First-principles data

We ran PBE on the (100) surface of Na2LiCo3O6 in C2/m (18.9 Å film) and found that its ionization potential is 3.13 eV.

When a freestanding sheet of monoclinic As₂Se₃ (3 ML) is calculated with PBE0@PBE, the ionization potential is 6.19 eV.

When the (100) surface of orthorhombic MgSiN2 in Pna21 (13.2 Å film) is calculated with HSE06@PBE, the ionization potential is 5.73 eV.

When a freestanding sheet of HfSe₂ is calculated with PBEsol, the ionization potential is 5.46 eV.

We ran AM05 on B1 PbS (0 0 1) (6.0 Å thick) and found that its ionization potential is 4.37 eV. Experimentally, PbS (Fm-3m) has an ionisation energy of 5 eV (photoemission threshold).

We ran PBE0@PBE on the (100) surface of MgZn4S5 in I-4 (17.1 Å film) and found that its ionization potential is 7.20 eV.

We ran PBEsol on the (010) surface of Na2ZnGeO4 in C2221 (7.7 Å film) and found that its ionization potential is 4.91 eV.

When Ge₂Sc₂SeTe₄ (0 1 0) in Cm, #8 (5.8 Å thick) is calculated with HSE06, the ionization potential is 5.50 eV.

We ran LDA on a freestanding sheet of ordered Hf₀.₅Zr₀.₅Se₂ in P2₁/m, #11 (layer count 1) and found that its ionization potential is 5.69 eV.

We ran WC on a freestanding sheet of orthorhombic SnSe in Pnma, #62 (3 ML) and found that its ionization potential is 4.39 eV. When SnSe (orthorhombic (GeS-type, Pnma)) is measured, the ionisation energy is 4.92 eV ((100) face, XPS secondary cut-off).

We ran HSE06@PBE on the (100) surface of Na3HF2 in C2/m (15.1 Å film) and found that its ionization potential is 5.30 eV.

We ran RPBE+D3 on a neutral vacant Bi site (Va_{Bi}) in a sheet of CdBiO₂Cl (periodic cell with 20 atoms) (remark: doubtful) and found that its ionization potential is 5.96 eV.

We ran r²SCAN on Na₃YCl₆ (112̄0) in R3̄, #148 (14.1 Å thick) and found that its ionization potential is 7.34 eV.

When the (111) surface of Cs2HfCl6 in Fm-3m (11.9 Å film) is calculated with PBEsol, the ionization potential is 6.82 eV.

When the (10-10) surface of wurtzite AlN in P63mc (13.5 Å film) is calculated with HSE06@PBE, the ionization potential is 6.56 eV. Measurements on AlN (P63mc) find an ionisation energy of 9.5 eV (air-exposed epitaxial film, unchanged after sputter and anneal, synchrotron ARUPS).

When ordered Sn₀.₅Ge₀.₂₅Si₀.₂₅ (112̄0) in R3m, #160 (8.6-Å-thick slab passivated with hydrogen) is calculated with HSE06, the ionization potential is 4.88 eV.

We ran PBEsol on GaAl₂P₃ (0 1 0) in Imm2, #44 (5.8 Å thick) and found that its ionization potential is 5.54 eV.

When ordered Hf₀.₅Ti₀.₅O₂ (1 1 0) in C2/m, #12 (10.9 Å thick) is calculated with PBEsol, the ionization potential is 7.30 eV.

When a freestanding sheet of ZnSn₃O₄ is calculated with HSE06@PBE (remark: doubtful), the ionization potential is 5.99 eV.

When a sheet of AuTlI4 in P21/c (2 layers) is calculated with TPSS, the ionization potential is 5.85 eV.

When ordered In₀.₅Ga₀.₅N (0 1 0) in Cm, #8 (10.1 Å thick) is calculated with HSE06@PBE, the ionization potential is 6.23 eV.

When CdHgSSe (112̄0) in R3m, #160 (4.2 Å thick) is calculated with revPBE+D3(BJ), the ionization potential is 5.60 eV.

We ran LDA on a sheet of BN in P-6m2 (2 layers) (remark: doubtful) and found that its ionization potential is 6.22 eV.

We ran PBEsol on K₂Pb₂Si₂O₇ (101̄0) in P3̄, #147 (14.9 Å thick) and found that its ionization potential is 4.72 eV.